Calculated properties

[HSE06] RaBa2Cl6 (P-3m1): calculated direct band gap = 6.85 eV
[r2SCAN] MgMnVTe3 (Amm2): average volume per atom = 24.7 Å3/atom
[r2SCAN+U] Ca2FeTaO6 (P21/m): average volume per atom = 11.7 Å3/atom
[r2SCAN] BaAuIn3 (I4mm): formation energy = -0.61 eV/atom
[r2SCAN+rVV10] BaPbF6 (barium hexafluoroplumbate) (R-3m): magnetic moment per atom = 0.00 μB per atom
[r2SCAN] KAuF4 (potassium tetrafluoroaurate) (I4/mcm), spin-paired calculation: formation energy = -1.97 eV/atom
[r2SCAN] Ca3Lu2Hf3O12 (P1): calculated energy gap = 4.77 eV
[r2SCAN+U+rVV10] ZnMnF4 (I41md): maximum atomic magnetic moment μ_max = 4.21 Bohr magnetons, magnetization = 0.00 T, energy gain of the FM state over the most stable alternative spin configuration = -10 meV per magnetic atom
[PBE+U] Cr2O3 (chromium(III) oxide) (R-3): D_calc = 4.85 g cm⁻³; vs observed: Cr2O3 (R-3c): density = 5.2 g/cm³ (theoretical full density)
[PBE] La2Os2I (P63/mmc): D_calc = 8.89 g cm⁻³, formation energy with respect to competing phases = -36 meV atom⁻¹, cohesive energy Ec = 5.91 eV/atom, DOS(EF) = 1.05 per eV per atom
[r2SCAN, harmonic] LiPbOCl (C2/m): lowest optical phonon frequency ω_opt(Γ) in r2SCAN (< 0 if imaginary) = 38 cm⁻¹, r2SCAN wavenumber of the highest optical mode at Γ excluding the non-analytical term = 556 cm⁻¹, DFT (r2SCAN) frequency of the lowest-lying period-doubling lattice mode (imaginary taken as negative) = -22 cm⁻¹, largest imaginary phonon frequency (r2SCAN, given as negative, 0 if none) = -22 cm⁻¹, highest r2SCAN phonon frequency = 573 cm⁻¹
[HSE06] Ba3P2S8 (barium orthothiophosphate) (R-3m): calculated energy gap = 2.70 eV
[r2SCAN+rVV10] RbCuS (P63/mmc): formation energy = -0.81 eV/atom
[r2SCAN] Pu3PbB (Pm-3m): D_calc = 12.67 g cm⁻³, formation energy with respect to competing phases = 205 meV atom⁻¹, cohesive energy Ec = 4.04 eV/atom, DOS(EF) = 1.79 per eV per atom
[r2SCAN] SrAcVTcO6 (P21/m): magnetic moment per atom = 0.10 μB per atom
[PBE] CuInI4 (I-4): calculated direct band gap = 1.36 eV
[r2SCAN+U] Cs2VF4 (I4/mmm): D_calc = 4.85 g cm⁻³, formation energy with respect to competing phases = -16 meV atom⁻¹
[r2SCAN] Sillén X1 phase BaBiO2Br: average volume per atom = 23.4 Å3/atom
[r2SCAN+rVV10] RbGdTe4 (P4/nbm): calculated energy gap = 0.48 eV
[r2SCAN] NaGaS2 (I-42d): formation energy = -1.13 eV/atom
[r2SCAN] Pd2Cu (I4/mmm): D_calc = 11.07 g cm⁻³, formation energy with respect to competing phases = 0 meV atom⁻¹, cohesive energy Ec = 4.11 eV/atom, DOS(EF) = 0.96 per eV per atom
[r2SCAN+U] RbLiCrO4 (P31c): average volume per atom = 16.4 Å3/atom; vs observed: RbLiCrO4 (P63): volume = 16.89 Å³/atom (diffraction)
[r2SCAN] K4NaTlO4 (I222): average volume per atom = 19.3 Å3/atom
[r2SCAN] Mn6Fe3Si3O16 (C2) (remark: the magnetic order is undecided): magnetic moment per atom = 0.00 μB per atom
[r2SCAN] WRh6Pt2Zn (C2/m): D_calc = 14.71 g cm⁻³, cohesive energy Ec = 5.56 eV/atom, DOS(EF) = 0.83 per eV per atom
[r2SCAN] CoF3 (cobalt(III) fluoride) (R-3c): magnetic moment per atom = 0.00 μB per atom
[r2SCAN+rVV10] CsInSn2Br6 (Pmc21): magnetic moment per atom = 0.00 μB per atom
[DD-r2SCANH with spin-orbit coupling] RbBr7 (R-3m): calculated energy gap = 2.37 eV
[r2SCAN] MnFeSc2O6 (Pc): maximum atomic magnetic moment μ_max = 3.77 Bohr magnetons, magnetization = 0.00 T, energy gain of the FM state over the most stable alternative spin configuration = -116.1 meV per magnetic atom
[r2SCAN+U] Cu2WO4 (I41/a): magnetic moment per atom = 0.00 μB per atom
[DD-r2SCANH with spin-orbit coupling] TeS2 (tellurium disulfide) (C2): difference between the lowest direct and fundamental band gaps (E_dir − Eg) in DD-r2SCANH = 0.38 eV
[r2SCAN] YCo3ZnB (P6/mmm): average volume per atom = 12.7 Å3/atom